DFT results

Th$_3$O$_4$Se$_2$ [I4/mmm] by HSE06 hybrid DFT → calculated minimum direct energy gap 2.01 eV
BeNiF6 [R-3] by HSE06 hybrid DFT → calculated minimum direct energy gap 3.71 eV
Cs2NaBiCl6 [Fm-3m] by HSE06 hybrid DFT → calculated minimum direct energy gap 4.87 eV
SnBO3 [R-3] by HSE06 hybrid DFT → calculated minimum direct energy gap 4.67 eV
Rb$_5$TeCl$_3$ [Cmcm] by HSE06 hybrid DFT → calculated minimum direct energy gap 2.44 eV
Na2HfBr6 [R-3] by HSE06 hybrid DFT → calculated minimum direct energy gap 4.47 eV
HoLi3Cl6 [P321, No. 150] by r2SCAN+rVV10 (remark: 4f levels left out) → calculated minimum direct energy gap 5.72 eV
Zr$_3$Sn$_8$O$_{22}$ [P2$_1$] by HSE06 hybrid DFT → calculated minimum direct energy gap 4.17 eV
Rb$_2$ZnSnTe$_4$ [I$\bar{4}$2m] by HSE06 hybrid DFT → calculated minimum direct energy gap 1.81 eV
CsCu$_2$I$_3$ [Cmcm] by HSE06 hybrid DFT → calculated minimum direct energy gap 3.24 eV
CsBaInSe3 [Cmcm] by HSE06 hybrid DFT → calculated minimum direct energy gap 2.00 eV
Pb(AsF$_6$)F$_3$ [P$\bar{1}$] by HSE06 hybrid DFT → calculated minimum direct energy gap 3.14 eV
zinc sulfate (ZnSO$_4$) [I$\bar{4}$] by HSE06 hybrid DFT → calculated minimum direct energy gap 7.23 eV
Ge$_3$Si$_2$Te$_5$ [Cm] by r2SCAN+D4 → calculated minimum direct energy gap 0.62 eV
BiCdO$_2$Br [P2$_1$/m] by HSE06 hybrid DFT → calculated minimum direct energy gap 3.90 eV
PbVO3Cl [Pca21] by HSE06 hybrid DFT → calculated minimum direct energy gap 2.96 eV; vs expt.: PbVO3Cl (Pnma): band gap = 2.25 eV (powder, diffuse reflectance)
tin(II) metaphosphate (SnP$_2$O$_6$) [C2] by r2SCAN+rVV10 → calculated minimum direct energy gap 4.46 eV
Hg$_2$CdF$_6$ [I4/mmm] by HSE06 hybrid DFT → calculated minimum direct energy gap 3.43 eV
alpha-zirconium nitride chloride by vdW-DF-cx → calculated minimum direct energy gap 1.81 eV; vs expt.: ZrNCl (R-3m): smallest direct gap = 3.4 eV (at an unstated temperature, by optical absorption)
aluminum oxybromide (AlOBr) [Pca2$_1$] by HSE06 hybrid DFT → calculated minimum direct energy gap 4.38 eV
Na$_4$CO$_4$ [C2/c] by HSE06 hybrid DFT → calculated minimum direct energy gap 4.92 eV
AgNbO(SeO$_3$)$_2$ [Cmcm] by HSE06+D3 → calculated minimum direct energy gap 3.11 eV, crystal density 5.18 g/cc, formation energy ΔE$_{cp}$ relative to the most competing phases -12 meV per atom; vs expt.: band gap = 3.12 eV (powder, 295 K, diffuse reflectance)
ZrGeO4 [I41/a] by HSE06 hybrid DFT → calculated minimum direct energy gap 5.96 eV, calculated electronic band gap E$_g$ with SOC included 5.80 eV
YBiO$_2$Br$_2$ [P2$_1$/m] by HSE06 hybrid DFT → calculated minimum direct energy gap 4.69 eV